Computed values

Within r²SCAN, L12 TaRh₃ is found to have a volume of 14.4 Å³/atom. When it is measured, the volume is 14.38 Å³/atom (diffraction).